First-principles data

PbAg2Br4(110) surface (C2/m), 12.7 Å thin film
functional: WC
calculated band gap: 2.23 eV

hcp gold(11-20) surface, 7.1 Å thin film
functional: HSE06 hybrid DFT
calculated band gap: 0.00 eV
measured: bulk Au (Fm-3m): band gap = 0 eV (a metal, no gap)

YCuSe2 (P2/m)
functional: DD-r2SCANH
calculated band gap: 1.64 eV

BiAuSr2 (Fm-3m)
functional: r2SCAN meta-GGA
calculated band gap: 0.67 eV

BaAu6Ge (R-3m), (10-10) surface, 9.8 Å film
functional: HSE06 hybrid DFT
calculated band gap: 0.00 eV

Zn2AgAu2Sr(10-10) surface (P-3m1), 15.4 Å thin film
functional: HSE06 hybrid DFT
calculated band gap: 0.00 eV

Ga2ZnV, (100)-oriented film, film thickness ~9 Å
functional: HSE06 hybrid DFT
calculated band gap: 0.00 eV

Al2Ni(100) surface (Immm), 7.8 Å thin film
functional: HSE06 hybrid DFT
calculated band gap: 0.00 eV

InLa2(010) surface (Pnma), 8.3 Å thin film
functional: HSE06 hybrid DFT
calculated band gap: 0.00 eV

Ga2Pt2Ba(100) surface (P4/nmm), 6.7 Å thin film
functional: HSE06 hybrid DFT
calculated band gap: 0.00 eV

Zn2PtTa (P4mm)
functional: HSE06 hybrid DFT
calculated band gap: 0.00 eV

Sn4PtIr(101) surface (P4/mmm), 7.4 Å thin film
functional: r2SCAN+rVV10
calculated band gap: 0.00 eV

PtIr2Co3Ti2 (C2/m)
functional: optB88-vdW
calculated band gap: 0.00 eV

PtLa2N2 (Fmmm)
functional: DFT (PBEsol)
calculated band gap: 0.00 eV

scandium(III) bromide (R-3), atomically thin sheet, 4-layer-thick film
functional: HSE06+D3
remark: doubtful: the cell may not be fully relaxed
calculated band gap: 4.42 eV
measured: bulk ScBr3 (R-3): optical gap = 3.5 eV (p to d band edge, approximate, optical absorption)

Zn2GeSi2O8 (C2/m)
functional: DFT (PBEsol)
calculated band gap: 2.07 eV

Al2AuCa (Cmcm)
functional: HSE06 hybrid DFT
calculated band gap: 0.00 eV

BaRuIrAs2 (I-4m2), (100) surface, 8.2 Å film
functional: HSE06 hybrid DFT
calculated band gap: 0.00 eV

GaAlGe2S6 (P312)
functional: mBJ
calculated band gap: 2.18 eV

SnRh2(110) surface (Pnma), 6.7 Å thin film
functional: DFT (PBEsol)
calculated band gap: 0.00 eV

Pb2CdTe3 (P-3m1), (11-20) surface, 11.1 Å film
functional: N12-SX
calculated band gap: 1.31 eV

1T-HfS2 (P-3m1)
functional: r2SCAN+D3(BJ)
calculated band gap: 1.35 eV
measured: band gap = 1.99 eV (1T, CdI2-type, 300 K, optical absorption)

In2Al2PAs3 (P3m1), (11-20) surface, 8.2 Å film
functional: HSE06 hybrid DFT
calculated band gap: 2.22 eV

KB2BiO6 (P-1)
functional: r2SCAN+rVV10
calculated band gap: 2.25 eV

TiZr3Se8 (R-3m), atomically thin sheet, 2-layer-thick film
functional: HISS
calculated band gap: 1.04 eV

Sn2Hg3RbCsS8 (P1)
functional: HSE06 hybrid DFT
remark: doubtful: it relaxed to a cell whose proportions differ from the given one's by over 8%
calculated band gap: 2.77 eV

Zr4AsSe2S3 (C2/m)
functional: HSE12s
calculated band gap: 0.00 eV

AcHO2(100) surface (P2_1/m), 8.7 Å thin film
functional: DFT (PBEsol)
calculated band gap: 2.91 eV

KAuSe (Cmcm)
functional: HSE06 hybrid DFT
calculated band gap: 2.76 eV

Ga3In2Sc2N7 (Cm)
functional: r2SCAN meta-GGA
calculated band gap: 2.07 eV

W3Ta4Ti4(110) surface (C2/m), 8.9 Å thin film
functional: DFT-LDA
calculated band gap: 0.00 eV

ZnHgBe2Se4 (Cm)
functional: HISS+SOC
calculated band gap: 2.35 eV